Simulation summary

| Formula | Space group | System | Functional | Result | expt. |
|---|---|---|---|---|---|
| PdCs₂Cl₆ | Fm3̄m | - | r2SCAN+rVV10 | lattice thermal conductivity along the most conductive direction at 300 K (BTE, r2SCAN) 1.09 W m-1 K-1; κL enhancement of the isotopically pure crystal over natural abundance at 300 K in r2SCAN with van der Waals interactions 0.6 % | - |
| ZrY₂O₅ | Pnma | - | an optimally tuned hybrid with spin-orbit coupling | calculated band-gap energy 5.30 eV | - |
| TiLu₂O₅(110) | Ama2 | - | DFT (r2SCAN) | surface energy 1.07 J/m² | - |
| NaSn2As2 | R-3m | (0001) surface | r2SCAN+rVV10 | work function φ 4.81 eV | - |
| Ni₅ZrO₁₀B₂ | Pmc2₁ | - | HSE06, on the structure from r2SCAN+U, of the electrons alone, at long wavelengths | optical birefringence 0.019; optical refractive index 2.014 | - |
| Li3NbO4 | I-43m | - | DFT (r2SCAN) | cell volume per atom 9.2 Å³ per atom | volume 9.30 Å³/atom (295 K, diffraction) |
| fresnoite-type V₃Rb₂O₈ | - | - | HSE06, on the structure from r2SCAN+U | ion-clamped dielectric constant 3.10 | - |
| CoAs₂O₆ | P3̄1m | double counting: following, kelvin: 600 | r2SCAN+DMFT at 600 K | magnetic-ion share of the DMFT DOS at the gap edge where that share is smaller (0 if gapless or if a wide band sets the gap) 3 % | - |
| RhBiSe | P2₁3 | - | Boltzmann equation in r2SCAN | off-diagonal share of the lattice thermal conductivity at 300 K from r2SCAN Boltzmann transport 0.69 %; ratio of maximum to minimum directional lattice thermal conductivity at 300 K from the Boltzmann transport equation with the r2SCAN functional 1.00; lowest principal lattice thermal conductivity at 300 K from the phonon Boltzmann equation with r2SCAN force constants 10.44 W m-1 K-1; average phonon broadening relative to mode frequency at 300 K from the BTE with the r2SCAN functional 0.35 %; Tr(κL)/3 at 300 K from DFT (r2SCAN) and the Boltzmann transport equation 10.44 W m-1 K-1 | - |
| CuPd₂Ca₂ | Immm | - | DFT (r2SCAN) | cell volume per atom 20.5 Å³ per atom | - |
| InSiS₃ | R3̄ | - | hybrid DFT (HSE06) | calculated direct band gap 2.84 eV | - |
| EuPb₂I₆ | R3̄m | - | r2SCAN+rVV10 | bulk modulus B0 14 GPa | - |
| NbTiBiO₆ | Pna2₁ | - | r2SCAN+rVV10 | bulk modulus B0 156 GPa | - |
| GaCdON | Pca2₁ | carriers: holes | hybrid DFT (HSE06) | smallest eigenvalue of the HSE06 hole effective mass tensor 0.78 m0; HSE06 hole effective mass along the heaviest direction 4.14 m0; assured HSE06 hole DOS effective mass 1.83 m0; valence band complexity factor Nv*K* from HSE06 1.8; assured hole Fermi surface complexity factor (HSE06) 1.8; smallest HSE06-calculated vertical energy distance from the hole band to the next band near the VB edge 0.02 eV | - |
| Ca3Sn2O7 | Cmc21 | - | HSE06, on the structure from r2SCANh | ion-clamped dielectric constant from the HSE06 hybrid functional 3.55 | - |
| MoYF₆(011̄2) | R3̄ | - | r2SCAN+U | surface energy 0.70 J/m² | - |